First-principles data

According to PBEsol, lithium niobate (LiNbO3) in Pna21 has an average volume per atom of 10.5 A^3/atom. As measured, LiNbO3 (R3c) has a volume of 10.62 Å³/atom (diffraction).
At the SevenNet-0 (machine-learned potential) level, C1 N1 Zr4 in P2/c shows a bulk modulus B of 156 GPa.
According to PBEsol, A15 Mo3Ga in Pm-3n (+2.4% (110) biaxial strain) has a density ρ of 9.717 g/cm^3, a ⟨dNN⟩ of 2.539 Å, a minimum first-shell coordination distance d_min of Ga of 2.718 Å, a distance from gallium to the furthest atom in its first coordination sphere of 2.801 Å and a strain along the (110) plane normal of -1.821 %.
At the PET-MAD-S 1.6 (machine-learned potential) level, K2 O6 Ta1 V1 in P4/mmm (remark: without LO-TO splitting) shows an ω_max(Γ) of 756 1/cm.
At the PBE level, gamma-tellurium dioxide in P212121 (uniaxial [100] strain of +1.6%) shows a strain-induced change in total energy of 0.287 meV/atom and a uniaxial stress (+ tensile, − compressive) of 0.636 GPa.
According to GW (G0W0 from PBE), sodium peroxide (NaO) in Immm (-1.2% (010) biaxial strain) has a theoretical direct band gap of 5.314 eV.
At the r2SCAN level, C2 Nb1 Sc1 in Pmma (in the ScNbB2 lattice) shows an electronic DOS in a window of about ±0.4 eV centered on the Fermi energy of 0.135 states/eV per atom.
At the PBE level, TiTaRu2 in P4/mmm shows an electronic DOS in a window of about ±0.2 eV centered on the Fermi energy of 0.820 states/eV per atom, a Fermi velocity averaged over the Fermi surface of 3.106 10⁵ m/s, a Hill shear modulus of 74.75 GPa, a Hill Young's modulus EH of 202.4 GPa, a C11 of 331.2 GPa and a C12 of 145.8 GPa.
At the PBE+U level, Ca2NdFe3O7 in Pmm2 shows an average volume per atom of 13.5 A^3/atom.
At the PBEsol level, NbN in Fm-3m shows a longitudinal sound velocity vl (polycrystalline) of 7.898 km/s, an aggregate shear-wave velocity VS of 4.059 km/s and a Debye temperature derived from elastic moduli of 613.4 K. In experiments on it, the Debye temperature is 363 K (calorimetric, heat capacity). In experiments on NbN (hexagonal epsilon-NbN, P63/mmc), the longitudinal speed of sound is 8.77 km/s (ceramic, 300 K, ultrasonic interferometry) and the transverse speed of sound is 4.91 km/s (ceramic, 300 K, ultrasonic interferometry).
According to GFN1-xTB (tight binding), Ge5 Sn3 in Cm (shear strain of +2.25% between the [010] and [100] directions) has a strain-induced change in total energy of -9.214 meV/atom and a tangential stress of 0.845 GPa.
According to revTPSS, YTaO4 in P-4m2 (at 12 GPa) has an average volume per atom of 10.9 A^3/atom. When YTaO4 (P2/c) at ambient pressure is measured, the volume is 12.25 Å³/atom (diffraction).
According to PBEsol, PrBi2O4Cl in P4/mmm has a density ρ of 8.119 g/cm^3, a ⟨dNN⟩ of 2.404 Å, a length of lattice vector a of 3.916 Å, a c-axis lattice parameter of 8.779 Å and an average nearest-neighbor distance at the 20-coordinate Cl site of 3.541 Å. Experiment gives PrBi2O4Cl (P4/mmm) a = 3.918, c = 9.002 Å (diffraction).
At the MACE-MPA-0 (machine-learned potential) level, Cr1 Mn1 Te2 in Pmma (initial space group: Pmma) (remark: doubtful: it relaxed to a cell whose proportions differ from the given one's by over 8%) shows a bulk modulus B of 48 GPa.
According to HSEsol, Ca1 O3 Sr2 in P-3m1 (-2.4% (0001) biaxial strain) has a theoretical direct band gap of 4.926 eV.
According to PBE+D3(BJ), In2Ga6Se5S3 in P3m1 (-1.6% uniaxial strain along [11-20]) has an electron effective mass m* of 0.14 m_0.